formula  symmetry  system  method  remark  result  expt.
B1 HfN  -  -  r2SCAN+D3  -  average volume per atom 11.5 Å³ per atom  volume 11.53 Å³/atom (diffraction)
CeN  Fm-3m  -  r2SCAN+rVV10  -  magnetic moment 0.33 μ_B/atom  -
α-BiB3O6  C2, #5  -  optB86b-vdW  -  average volume per atom 11.1 Å³ per atom  volume 11.13 Å³/atom (diffraction)
PbVO3Cl  Pnma, #62  -  r2SCAN+D4  -  formation energy -2.13 eV per atom  -
NaCrSi2O6  C2/c  -  PBE0  -  theoretical band gap 5.62 eV  -
CsOH  Cmc2_1, #36  -  HSE06+D3  -  average volume per atom 17.6 Å³ per atom  -
Fe2GeO4  Fd-3m, #227  on the r2SCAN+U structure  r2SCAN0  -  theoretical band gap 3.21 eV  optical gap 2.3 eV (spinel, single crystal, approximate, optical absorption edge)
FeAl2O4  Fd-3m, #227  -  PET-OMATPES (a learned potential that was trained on r2SCAN), at its own relaxed structure and not DFT's  -  formation energy -2.73 eV per atom  formation enthalpy -470 kcal/mol, or -2.91 eV/atom (298 K)
cubic SrTiO3  -  -  BLYP  -  average volume per atom 12.5 Å³ per atom  volume 11.91 Å³/atom (diffraction)
cubic CsSnCl3  -  -  RPBE  -  unit-cell edge length a 5.753 Å  a = 5.589 Å (powder XRD)
rhombohedral CrBr3  -  -  r2SCAN+D3  D3 may have made this false  average volume per atom 26.6 Å³ per atom  volume 25.74 Å³/atom (diffraction)
BiCu3O2(SeO3)2Cl francisite  -  -  r2SCAN+rVV10  -  formation energy -0.97 eV per atom  -
baryte (BaSO4)  -  -  MS2  -  isotropic shear modulus 17.8 GPa; E_iso 48.3 GPa; isotropic Poisson's ratio 0.357; elastic stiffness constant C11 93.2 GPa; elastic stiffness constant C12 48.7 GPa; elastic stiffness constant C13 34.9 GPa  shear modulus 22.8 GPa (barite, isotropic polycrystal average), Young's modulus 57.8 GPa (barite, polycrystal, natural massive barite), Poisson's ratio 0.31 (barite, isotropic polycrystalline average)
CsVO3  Pbcm  -  rVV10  -  average volume per atom 19.1 Å³ per atom  volume 19.11 Å³/atom (diffraction)
BaGa4Se7  Pc  on the r2SCAN+rVV10 structure  LC-ωPBE  -  theoretical lowest direct bandgap 7.18 eV  band gap 2.91 eV (80 K)
CsYTe3O8  R-3, #148  -  HSE06  -  average volume per atom 17.5 Å³ per atom  volume 17.48 Å³/atom (298 K, diffraction)